Computed values

WC gives Ba2BiNbO6 (space group C2/m) (remark: doubtful: it includes the strain energy of another functional's geometry) a formation energy from the elements of -2.55 eV atom⁻¹. In experiments on MgS (Fm-3m), the volume is 17.61 Å³/atom (diffraction). LDA predicts that MgS (space group P4/nmm) has a volume of 19.0 Å³/atom. mTASK predicts that MgCd2ZnTe4 (space group Pmm2) has an average electron effective mass of 0.18 m_e. PET-MAD-S 1.6 (machine-learned potential) gives Ge11Sn5 (space group P3m1) a volume of 26.9 Å³/atom. PBEsol predicts that Ga2Al2TeS3Se2 (space group P1) has a wavenumber of the lowest-lying optical phonon at the Brillouin zone centre (negative if imaginary) of 56.11 cm⁻¹. PBEsol gives Ti3Pt4 (space group I4/mmm) (+1.6% [100] uniaxial strain, lateral dimensions fixed) a calculated energy gap of 0.00 eV. HSE06 predicts that OsTlCl6 (space group R-3m) has a calculated energy gap of 2.16 eV. PBEsol gives YVN2 (space group R-3m) an elastic constant C13 of 151.8 GPa, an elastic constant C33 of 466.9 GPa, an elastic constant C44 of 180.1 GPa, a Drude plasma energy ħω_p averaged over directions of 3.505 eV, a Drude ħω_p (ab-plane component) of 3.661 eV and a bare c-axis plasma frequency ωp,c of 3.172 eV.